DFT results

GGA-PBE gives wurtzite ZnTe (P6_3mc, hexagonal) (+1% biaxial (0001) strain at constant perpendicular cell length) (remark: doubtful) a static ε_r of 12. Experimentally, unstrained ZnTe (zincblende, F-43m) has a static permittivity of 9.86 (infrared lattice spectra).
LDA gives Si2N2O (Cmc2_1, orthorhombic) (+1.2% [100] uniaxial strain) a static ε_r of 6. When unstrained Si2N2O (orthorhombic, Cmc21) is measured, the static permittivity is 6.1 (ceramic, sintered with Li2O additive).
GGA-PBE gives α-PbO2-type GeO2 (Pbcn) a static ε_r of 15. Experimentally, GeO2 (P42/mnm) has a static permittivity of 14.5 (single crystal, in the basal plane, infrared reflectance).
GGA-PBE predicts that cubic double perovskite Ba2MgWO6 (-3% [001] uniaxial strain) has a static ε_r of 24. In the lab, unstrained Ba2MgWO6 (perovskite, Fm-3m) shows a static permittivity of 20 (ceramic, microwave frequency).
GGA-PBE predicts that ScBN2 (R3m, rhombohedral) (using the AlBN2 cell parameters) has a static ε_r of 16.
GGA-PBEsol gives Cs2O6IBr (Cm, monoclinic) (-3% (001) biaxial strain) a static ε_r of 7.
GGA-PBE gives HgZn3S4 (P3m1, trigonal) (-1.5% (0001) biaxial strain) (remark: doubtful) a static ε_r of 12.
GGA-PBEsol gives wurtzite BeO (P6_3mc, hexagonal) (shear strain of +3.38% between the [0001] and [11-20] directions) a static ε_r of 7. In experiments on unstrained BeO (P63mc), the static permittivity is 6.6 (microwave).
AM05 predicts that NiAs-type MgS has a static ε_r of 14. Measurements on MgS (rock salt, Fm-3m) find a static permittivity of 11.
GGA-PBE predicts that HfSnO4 (Cmmm) (+0.8% biaxial strain in the (100) plane) has a static ε_r of 19.
GGA-PBEsol gives In2GaAlP4 (Cm) (-3% biaxial strain in the (001) plane) (remark: doubtful) a static ε_r of 13.
LDA gives zinc blende ZnS (F-43m) (-1% biaxial strain in the (001) plane) a static ε_r of 9. In the lab, unstrained ZnS (cubic, F-43m) shows a static permittivity of 8.32.